First-principles data

At the GGA-PBE level, Cd4HgTe5 [Cm, no. 8] shows a lattice parameter along the a axis of 8.118 Å, a cell parameter along the b axis of 4.687 Å and a lattice parameter c of 19.30 Å.

At the GGA-PBE level, Ga substituting for Zn in Mg2CdZnO4 [R3m] (1 in 4) shows a lattice parameter along the a axis of 3.100 Å, a lattice parameter c of 31.18 Å, a ⟨d⟩ from the doped site to its 6 NNs of 2.079 Å and a relative change in mean atomic volume of 0.762 %.

According to GGA-PBEsol, GaAlN2 [Pm, no. 6] has a lattice parameter along the a axis of 5.067 Å, a cell parameter along the b axis of 2.925 Å and a lattice parameter c of 7.168 Å.

According to GGA-PBE, inverse spinel cadmium stannate [Imma, no. 74] has a lattice parameter along the a axis of 6.506 Å, a cell parameter along the b axis of 6.550 Å and a lattice parameter c of 9.556 Å.

According to GGA-PBEsol, Cd2Zn3S3Te2 [R3m] has a lattice parameter along the a axis of 4.098 Å, a lattice parameter c of 51.09 Å, a density of 5.179 g/cm^3, an avg. NN distance rNN of 2.436 Å and a separation of the closest pair of atoms of 2.309 Å.

At the GGA-PBEsol level, HfTiN2 [P4/mmm, no. 123] shows a lattice parameter along the a axis of 3.095 Å and a lattice parameter c of 4.362 Å.

At the GGA-PBE level, cadmium on the aluminum site (site 3 of 3) in CoAg2Al3 [P3m1, no. 156] (1 in 12) shows a lattice parameter along the a axis of 2.904 Å, a lattice parameter c of 12.92 Å, a ⟨d⟩ from the doped site to its 3 NNs of 2.657 Å and a relative change in mean atomic volume of 1.853 %.

At the r²SCAN level, tellurium on the antimony site in Al4As3Sb [Pmm2, no. 25] (1 in 4) shows a lattice parameter along the a axis of 4.092 Å, a cell parameter along the b axis of 8.206 Å, a lattice parameter c of 5.798 Å, a ⟨d⟩ from the doped site to its 4 NNs of 2.730 Å and a relative change in mean atomic volume of -0.292 %.

According to GGA-PBEsol, a 2D slab of tantalum disulfide (TaS2) has a lattice parameter along the a axis of 3.328 Å and an out-of-plane distance between the outermost atoms of 3.066 Å.

At the GGA-PBEsol level, Sb4Se3Te3 [C2/m, no. 12] shows a lattice parameter along the a axis of 19.55 Å, a cell parameter along the b axis of 4.144 Å, a lattice parameter c of 7.185 Å, a density of 6.355 g/cm^3, an avg. NN distance rNN of 2.885 Å and a conventional unit cell angle β of 96.55 degrees.

According to GGA-PBE, perovskite yttrium scandate has a lattice parameter along the a axis of 5.736 Å, a cell parameter along the b axis of 7.985 Å, a lattice parameter c of 5.449 Å, a density of 4.840 g/cm^3, an avg. NN distance rNN of 2.129 Å and a separation of the closest pair of atoms of 2.089 Å. As measured, it has a density of 4.931 g/cm³ (perovskite, from unit-cell volume).

At the r²SCAN level, Al2In2BP5 [Cm, no. 8] shows a lattice parameter along the a axis of 12.75 Å, a cell parameter along the b axis of 3.824 Å, a lattice parameter c of 9.464 Å, a density of 3.675 g/cm^3, an avg. NN distance rNN of 2.254 Å and a conventional unit cell angle β of 118.4 degrees.

According to GGA-PBEsol, platinum on the cobalt site in CsCl-type cobalt monosilicide [Pm-3m, no. 221] (12.5% Pt) has a lattice parameter along the a axis of 2.798 Å, a ⟨d⟩ from the doped site to its 8 NNs of 2.510 Å and a relative change in mean atomic volume of 4.971 %.

At the GGA-PBEsol level, Al5GaN6 [P31m, no. 157] shows a lattice parameter along the a axis of 5.409 Å, a lattice parameter c of 5.025 Å, a density of 3.764 g/cm^3, an avg. NN distance rNN of 1.895 Å and a separation of the closest pair of atoms of 1.885 Å.

According to GGA-PBEsol, Ti2MoWH2 [Cm, no. 8] has a lattice parameter along the a axis of 4.574 Å, a cell parameter along the b axis of 3.216 Å and a lattice parameter c of 9.131 Å.

At the rev-vdW-DF2 level, silver on the tin site (next to 5 S) in Sn4S3Se [Imm2, no. 44] (1 in 12) shows a lattice parameter along the a axis of 4.099 Å, a cell parameter along the b axis of 8.159 Å, a lattice parameter c of 11.58 Å, a ⟨d⟩ from the doped site to its 5 NNs of 2.787 Å and a relative change in mean atomic volume of -2.626 %.

At the GGA-PBE level, a 2D slab of PTaC2 shows a lattice parameter along the a axis of 3.164 Å and an out-of-plane distance between the outermost atoms of 9.329 Å.

At the GGA-PBEsol level, selenium on the arsenic site in CuPt-ordered Ga2AsSb (1 in 7) shows a lattice parameter along the a axis of 4.205 Å, a lattice parameter c of 20.38 Å, a ⟨d⟩ from the doped site to its 4 NNs of 2.612 Å and a relative change in mean atomic volume of 1.373 %.

At the GGA-PBEsol level, pyrite-type CdSe2 [Pa-3] shows a lattice parameter along the a axis of 6.616 Å. Measurements on CdSe2 (Pa-3) find a = 6.615 Å.

At the GGA-PBE level, mercury on the indium site in In2GeSiO7 [Cm, no. 8] (1 in 8) shows a lattice parameter along the a axis of 6.794 Å, a cell parameter along the b axis of 8.880 Å, a lattice parameter c of 4.888 Å, a ⟨d⟩ from the doped site to its 6 NNs of 2.366 Å and a relative change in mean atomic volume of 1.125 %.

At the r2SCAN+D3(BJ) level, hafnium silicon telluride (HfSiTe) [P4/nmm, no. 129] shows a lattice parameter along the a axis of 3.636 Å and a lattice parameter c of 9.930 Å. In the lab, it shows a = 3.67, c = 9.73 Å.

At the GGA-PBEsol level, indium on the tin site (site 1 of 3) in Sn3GeO8 [P2, no. 3] (1 in 6) shows a lattice parameter along the a axis of 4.655 Å, a cell parameter along the b axis of 5.687 Å, a lattice parameter c of 5.181 Å, a ⟨d⟩ from the doped site to its 6 NNs of 2.153 Å and a relative change in mean atomic volume of 1.497 %.

At the r2SCAN+rVV10 level, antimony on the tellurium site (site 4 of 4) in Mo3ReTe8 [Pmm2, no. 25] (6.25% Sb) shows a lattice parameter along the a axis of 3.567 Å, a cell parameter along the b axis of 13.85 Å, a lattice parameter c of 6.128 Å, a ⟨d⟩ from the doped site to its 3 NNs of 2.751 Å and a relative change in mean atomic volume of -1.475 %.

At the GGA-PBEsol level, PtSTe [Cm] shows a lattice parameter along the a axis of 10.39 Å, a cell parameter along the b axis of 7.582 Å and a lattice parameter c of 8.351 Å.

According to GGA-PBEsol, InGa2Al2P5 [Imm2, no. 44] has a lattice parameter along the a axis of 3.910 Å, a cell parameter along the b axis of 3.914 Å, a lattice parameter c of 27.73 Å, a density of 3.623 g/cm^3, an avg. NN distance rNN of 2.383 Å and a separation of the closest pair of atoms of 2.362 Å.

According to LDA, EuCuAs [P63/mmc, no. 194] has a lattice parameter along the a axis of 4.105 Å and a lattice parameter c of 7.940 Å. When it is measured, a = 4.233, c = 8.235 Å (hexagonal Ni2In-type, 20 K, powder neutron diffraction).

At the GGA-PBE level, YTaC2 [R-3m] shows a lattice parameter along the a axis of 3.302 Å and a lattice parameter c of 16.77 Å.

At the rev-vdW-DF2 level, chlorine on the sulfur site (site 3 of 3) in W2S3Te [P3m1, no. 156] (1 in 12) shows a lattice parameter along the a axis of 3.266 Å, a lattice parameter c of 12.79 Å, a ⟨d⟩ from the doped site to its 3 NNs of 2.550 Å and a relative change in mean atomic volume of 0.387 %.

According to GGA-PBE, layered LiCoO2 [R-3m] has a lattice parameter along the a axis of 2.848 Å, a lattice parameter c of 14.01 Å, a density of 4.955 g/cm^3, an avg. NN distance rNN of 1.977 Å and a separation of the closest pair of atoms of 1.933 Å. Measurements on it find a = 2.805, c = 14.06 Å (hexagonal layered) and a density of 5.1 g/cm³ (α-NaFeO2 type, theoretical (X-ray) density).

At the LDA level, cupric oxide (CuO) [P42/mmc, no. 131] shows a lattice parameter along the a axis of 2.859 Å and a lattice parameter c of 5.058 Å.

At the GGA-PBEsol level, SrFe2As2 [I4/mmm] shows a lattice parameter along the a axis of 3.929 Å and a lattice parameter c of 11.26 Å. Experimentally, it has a = 3.92, c = 12.4 Å (tetragonal, 300 K).

According to GGA-PBEsol, Sc substituting for Nb in TiNbCo4 [F-43m] (1 in 4) has a lattice parameter along the a axis of 6.604 Å, a ⟨d⟩ from the doped site to its 16 NNs of 2.799 Å and a relative change in mean atomic volume of 0.564 %.